Al6P3AsSb2 (P3m1) / PBE0 / calculated widest band gap in the vicinity of the Fermi level: 1.544 eV / calculated highest occupied to lowest unoccupied eigenvalue gap: 1.544 eV
Ag<sub>2</sub>BiO<sub>3</sub> (Pnn2, #34), Au<sub>Ag</sub> (3-fold site), 1 out of 8 / HSEsol (remark: doubtful) / calculated widest band gap in the vicinity of the Fermi level: 2.060 eV; vs experiment: Ag2BiO3 (Pnn2): optical gap = 1.25 eV (roughly, at an unstated temperature, by spectroscopic ellipsometry, on a polycrystal)
Cd<sub>5</sub>ZnS<sub>5</sub>Se (Cm, #8) / HSE / calculated widest band gap in the vicinity of the Fermi level: 2.071 eV / calculated highest occupied to lowest unoccupied eigenvalue gap: 2.071 eV
RbKMg<sub>2</sub>H<sub>6</sub> (P4/mmm, #123), Ba<sub>K</sub>, 1 out of 4 / r²SCAN / calculated widest band gap in the vicinity of the Fermi level: 2.937 eV / calculated highest occupied to lowest unoccupied eigenvalue gap: 0.000 eV
Ti<sub>3</sub>GeO<sub>8</sub> (P2, #3), neutral Ge<sub>Ti</sub> (site 1 of 3), 24 atoms/cell / r²SCAN / calculated widest band gap in the vicinity of the Fermi level: 2.679 eV / calculated highest occupied to lowest unoccupied eigenvalue gap: 2.679 eV
CsH2AsO4 (Fdd2), S substituting for O (site 1 of 2), 1 in 16 / M06-SX / calculated widest band gap in the vicinity of the Fermi level: 5.261 eV / calculated highest occupied to lowest unoccupied eigenvalue gap: 5.261 eV
Li2BaSiTe4 (I-42m) / r2SCAN+rVV10 / calculated widest band gap in the vicinity of the Fermi level: 0.976 eV / calculated highest occupied to lowest unoccupied eigenvalue gap: 0.976 eV
Mg<sub>4</sub>CdZnO<sub>6</sub> (C2/m, #12), neutral Zn<sub>Mg</sub> (site 1 of 2), 24 atoms/cell / r²SCAN / calculated widest band gap in the vicinity of the Fermi level: 2.702 eV / calculated highest occupied to lowest unoccupied eigenvalue gap: 2.702 eV
SnGe8Si3 (C2), Pb substituting for Ge (site 4 of 5), 1 in 24 / GFN1-xTB (tight binding) / calculated widest band gap in the vicinity of the Fermi level: 0.262 eV / calculated highest occupied to lowest unoccupied eigenvalue gap: 0.262 eV
cuprite (Cu<sub>2</sub>O), P<sub>Cu</sub>, 1 out of 32 / HSE (remark: doubtful) / calculated widest band gap in the vicinity of the Fermi level: 0.799 eV / calculated highest occupied to lowest unoccupied eigenvalue gap: 0.799 eV; vs experiment: undoped Cu2O (Pn-3m): band gap = 2.02 eV
tetragonal SrMoO<sub>4</sub>, Sc<sub>Sr</sub>, 1 out of 4 / DD-r2SCANH / calculated widest band gap in the vicinity of the Fermi level: 3.213 eV / calculated highest occupied to lowest unoccupied eigenvalue gap: 1.795 eV / total spin magnetic moment of the cell: 1 Bohr magnetons / maximum atom-resolved spin moment: 0.506 Bohr magnetons
Cs<sub>3</sub>RbCd<sub>2</sub>Pb<sub>2</sub> (Pm, #6) / HSE / calculated widest band gap in the vicinity of the Fermi level: 0.667 eV / calculated highest occupied to lowest unoccupied eigenvalue gap: 0.667 eV